Simulation summary

PET-OMat-S (machine-learned potential) predicts that AgBiO3 in R-3 has a mean atomic volume of 15.4 A^3/atom. Experimentally, it has a volume of 14.81 Å³/atom (diffraction). PET-OMat-S (machine-learned potential) gives the manganese cobalt gallium nitride Mn3Co3Ga2N2 in Pmmm (-2% (100) biaxial strain) a mean atomic volume of 10.3 A^3/atom. DFT-PBE predicts that cubic CsHgCl3 in Pm-3m has a mean atomic volume of 31.5 A^3/atom. Experiment gives it a volume of 32.20 Å³/atom (diffraction). DFT-PBE gives TiNbNi2Si4 in P2/m a mean atomic volume of 13.7 A^3/atom. DFT-PBE gives Ti3Co2Ge2Si in Cmcm a mean atomic volume of 14.3 A^3/atom. DFT-PBEsol gives Cd2SeTe in P4/mmm a mean atomic volume of 24.6 A^3/atom. DFT (LDA) gives chalcopyrite AgInSe2 (+2% (001) biaxial strain) a mean atomic volume of 26.9 A^3/atom. In the lab, unstrained AgInSe2 (I-42d) shows a volume of 27.00 Å³/atom (diffraction). PBE+D3(BJ) predicts that BiSb3Te6 in R3m (ε_[1-100] = -1.2%, uniaxial) has a mean atomic volume of 31.9 A^3/atom. PBE+D4 gives In2Ga2P3Sb in Amm2 (ε_[100] = -2.4%, uniaxial) a mean atomic volume of 24.5 A^3/atom. revPBE predicts that AlB2-type WB2 in P6/mmm has a mean atomic volume of 8.9 A^3/atom. In the lab, it shows a volume of 8.03 Å³/atom (diffraction). DFT (LDA) gives Ti3VSi8 in Amm2 (-2.4% biaxial strain in the (001) plane) a mean atomic volume of 13.0 A^3/atom. DFT-PBE predicts that ordered MnSe0.5Te0.5 in P-6m2 (-1.6% (0001) biaxial strain) has a mean atomic volume of 20.7 A^3/atom. PBE+D3(BJ) gives 2H delafossite AgAlO2 a mean atomic volume of 11.2 A^3/atom. Experimentally, it has a volume of 11.09 Å³/atom (diffraction). DFT-PBEsol predicts that LuCuSbI in P3m1 has a mean atomic volume of 28.5 A^3/atom. PW91 gives the gallium aluminum nitride GaAl2N3 in P63mc a mean atomic volume of 11.1 A^3/atom. DFT-PBE predicts that α-cristobalite SiO2 has a mean atomic volume of 15.4 A^3/atom. As measured, it has a volume of 14.35 Å³/atom (diffraction). DFT-PBEsol predicts that Pb2GaSbO6 in P4/mmm (+1% (100) biaxial strain) has a mean atomic volume of 12.7 A^3/atom. DFT-PBE gives the copper indium gallium oxide Cu2InGaO4 in P-6m2 (ε_[0001] = -0.75%, uniaxial) a mean atomic volume of 12.8 A^3/atom. PBE+U gives the manganese tantalum oxide MnTa2O6 in P42/mnm a mean atomic volume of 12.2 A^3/atom. When MnTa2O6 (Pbcn) is measured, the volume is 11.71 Å³/atom (diffraction). DFT-r2SCAN gives rock salt ZrN (ε_[001] = +2%, uniaxial) a mean atomic volume of 12.2 A^3/atom. Measurements on unstrained ZrN (Fm-3m) find a volume of 11.99 Å³/atom (diffraction). PBE+U gives K2CuSb in Cmcm a mean atomic volume of 33.7 A^3/atom. DFT-PBE predicts that ordered In0.5Ga0.5Te in I4/mcm has a mean atomic volume of 30.9 A^3/atom. PBE+D3(BJ) gives ordered GaTe0.75S0.25 in P3m1 (-3% (0001) biaxial strain) a mean atomic volume of 26.6 A^3/atom. DFT-PBEsol gives the niobium tin oxide Nb2SnO6 in P-3m1 a mean atomic volume of 11.3 A^3/atom. As measured, Nb2SnO6 (C2/c) has a volume of 12.87 Å³/atom (diffraction).